Calculated properties

| Compound | Symmetry | Case | measured | Method | Remark | Result |
|---|---|---|---|---|---|---|
| PbTl<sub>6</sub>Br<sub>8</sub> | R-3 | - | - | r2SCAN+rVV10 | - | formation enthalpy -0.95 eV atom⁻¹ |
| V<sub>2</sub>GaO<sub>4</sub> | I4<sub>1</sub>/amd | - | - | r²SCAN | - | max. atomic moment 1.78 Bohr magnetons; μ<sub>0M</sub> 0.00 T; abs((N_↑ − N_↓)/(N_↑ + N_↓)) at E<sub>F</sub> 0.00 %; E(lowest non-FM order) − E(FM) -186 meV per magnetic atom |
| MoMgO<sub>4</sub> | Pnc2 | temperature: 300 | - | Boltzmann equation in PET-MAD, on a structure that the potential relaxed and DFT didn't | - | relative weight of the Wigner coherence term in κ<sub>lat</sub> at room temperature (BTE with an ML interatomic potential) 71.55 %; relative weight of the four-phonon channel in the scattering of phonons that carry heat, from MLIP-based Boltzmann transport at room temperature 22.0 %; phonon mean-free-path at a normalised accumulated thermal conductivity of 0.5 at room temperature (Peierls–Boltzmann equation, ML interatomic potential) 5.8 nm; κ<sub>lat</sub> (a axis, 300 K, MLIP-BTE) 0.81 W/mK; lattice thermal conductivity along the b axis at room temperature from the Boltzmann transport equation with a machine-learning potential 0.89 W/mK; κ<sub>L</sub> along c at room temperature (MLIP-BTE) 0.83 W/mK |
| calcite-type AlBO<sub>3</sub> | R-3c | temperature: 300, grain: 20, mass of: B, mass: 27.0 | - | Boltzmann equation in the hybrid HSE06, with B's mass set to 27 | - | coherence fraction κ<sub>C</sub>/κ<sub>L</sub> at room temperature (HSE06 phonon BTE, one element's mass changed) 1.29 %; four-phonon scattering fraction for heat-carrying phonons at room temperature (BTE, HSE06, one element's mass changed) 2.4 %; phonon mean free path at 50% cumulative lattice thermal conductivity at room temperature (BTE, HSE06, one element's mass changed) 33.2 nm; a-axis phonon thermal conductivity κ<sub>ph</sub> at room temperature from HSE06 Boltzmann transport with one element's mass artificially changed 37.44 W/mK; HSE06 phonon thermal conductivity in the b direction at room temperature from Boltzmann transport theory with one element's mass artificially altered 37.44 W/mK; lattice thermal conductivity along the c axis at room temperature (BTE, HSE06) with the atomic mass of one element altered 34.52 W/mK |
| Ti<sub>5</sub>B<sub>4</sub>C<sub>3</sub> | P-3m1 | - | - | r²SCAN | - | electron-phonon resistivity at 300 K 12.1 μΩ·cm |
| Bi<sub>6</sub>SnSb<sub>2</sub>Se | Imm2 | - | - | r2SCAN+rVV10 | - | spectrally averaged (400–700 nm) volume-normalised absorption of a small nanosphere in water 8.7 μm² per μm³ |
| AlCoFe | P3m1 | - | - | r2SCAN+DMFT at 600 K with a fixed double counting | - | relative change in ρ at one-tenth of the assumed scattering rate 4 %; paramagnetic PF (DMFT, 600 K) 1.0 μW/(cm K²); electronic contribution to the thermal conductivity of the paramagnetic phase at 600 K (DMFT) 5.7 W/mK |
| Nb<sub>2</sub>CeCaO<sub>8</sub> | C2 | - | - | GGA-PBEsol | - | modulus of rigidity 58 GPa; elastic modulus 152 GPa |
| IrRuMoB<sub>6</sub> | Ama2 | - | - | r²SCAN | - | ρ 9.20 g cm⁻³; energy relative to competing phases -6 meV/atom; atomisation energy per atom 6.57 eV atom⁻¹; Fermi-level density of states 0.26 per eV per atom |
| Ge<sub>7</sub>Te<sub>8</sub> | Fm-3m | - | - | r2SCAN+rVV10 | - | K<sub>0</sub> 51 GPa |
| LiTiOF3 | Pc | - | - | r2SCANh | - | net spin moment 0.00 μ_B/atom |
| MoAlO<sub>3</sub> | R3m | temperature: 300 | - | Boltzmann equation in r2SCAN+U | - | mean relative phonon linewidth at room temperature (BTE, r2SCAN+U) 0.53 %; relative contribution of phonon coherences to the lattice thermal conductivity at room temperature (BTE, r2SCAN+U) 0.42 % |
| (010)-oriented AlCuO<sub>2</sub> surface | Pna2<sub>1</sub> | - | - | r²SCAN | perhaps lowered by a distortion | γ<sub>surf</sub> 1.25 J m-2 |
| Mo<sub>2</sub>NaRbO<sub>4</sub> | R-3m | temperature: 300 | - | Boltzmann equation in PET-OMat, on a structure that the potential relaxed and DFT didn't | - | relative weight of the Wigner coherence term in κ<sub>lat</sub> at room temperature (BTE with an ML interatomic potential) 2.04 %; relative weight of the four-phonon channel in the scattering of phonons that carry heat, from MLIP-based Boltzmann transport at room temperature 15.6 %; phonon mean-free-path at a normalised accumulated thermal conductivity of 0.5 at room temperature (Peierls–Boltzmann equation, ML interatomic potential) 16.9 nm; κ<sub>lat</sub> (a axis, 300 K, MLIP-BTE) 14.23 W/mK; lattice thermal conductivity along the b axis at room temperature from the Boltzmann transport equation with a machine-learning potential 14.23 W/mK; κ<sub>L</sub> along c at room temperature (MLIP-BTE) 2.48 W/mK |
| CPN<sub>3</sub> | I2<sub>1</sub>2<sub>1</sub>2<sub>1</sub> | - | - | HSE06 | - | calculated band gap 5.32 eV |
| LiIn2N2 | R-3m | - | - | r2SCAN+rVV10 | - | average volume per atom 15.0 Å³ per atom |
| beta-Ga2O3 | C2/m | - | formation enthalpy = -1080 kJ/mol (298 K) | HSE06 | - | formation enthalpy -1.96 eV atom⁻¹ |
| GaZn<sub>3</sub>O<sub>3</sub>N | P3m1 | temperature: 300 | - | Boltzmann equation in r2SCAN | - | r2SCAN direction-averaged lattice thermal conductivity κ<sub>L</sub> at room temperature 43.2 W/mK; minimum over directions of the lattice thermal conductivity κ<sub>l</sub> at room temperature from r2SCAN Boltzmann transport 33.75 W/mK; ratio of κ<sub>L</sub> in the most conductive direction to that in the least conductive at room temperature (Boltzmann transport, r²SCAN) 1.42; mean ratio of phonon line width to phonon frequency at room temperature (DFT-BTE, r2SCAN) 0.76 %; wave-like tunneling fraction of the lattice thermal conductivity at room temperature from the Boltzmann transport equation with r2SCAN 0.34 % |
| Bi<sub>3</sub>AuSr<sub>5</sub> | P6<sub>3</sub>/mcm | - | - | r2SCAN+rVV10 | - | formation enthalpy -1.10 eV atom⁻¹ |
| Ta7W | P-4m2 | - | - | r²SCAN | - | net spin moment 0.00 μ_B/atom |
| CoScB<sub>4</sub> | Cmmm | spin-orbit: if heavy | - | linear response in r2SCAN | - | electron-phonon coupling constant λ 0.30 |
| Ni<sub>4</sub>PaAs<sub>2</sub> | P4<sub>2</sub>/mnm | - | - | Meep, on r2SCAN | - | polarization extinction ratio (PER) of the wire grid at 365 nm 24.2 dB; transmission of the wire grid at 365 nm 65 % |
| NH<sub>4</sub>F-I | - | - | volume = 10.17 Å³/atom (diffraction) | optB86b-vdW | - | average volume per atom 10.2 Å³ per atom |
| Rb2SnTe3 | P-1 | temperature: 300 | - | Boltzmann equation in PET-MAD, on a structure that the potential relaxed and DFT didn't | - | relative weight of the Wigner coherence term in κ<sub>lat</sub> at room temperature (BTE with an ML interatomic potential) 28.21 %; relative weight of the four-phonon channel in the scattering of phonons that carry heat, from MLIP-based Boltzmann transport at room temperature 13.4 %; phonon mean-free-path at a normalised accumulated thermal conductivity of 0.5 at room temperature (Peierls–Boltzmann equation, ML interatomic potential) 5.5 nm; κ<sub>lat</sub> (a axis, 300 K, MLIP-BTE) 0.40 W/mK; lattice thermal conductivity along the b axis at room temperature from the Boltzmann transport equation with a machine-learning potential 0.29 W/mK; κ<sub>L</sub> along c at room temperature (MLIP-BTE) 0.32 W/mK |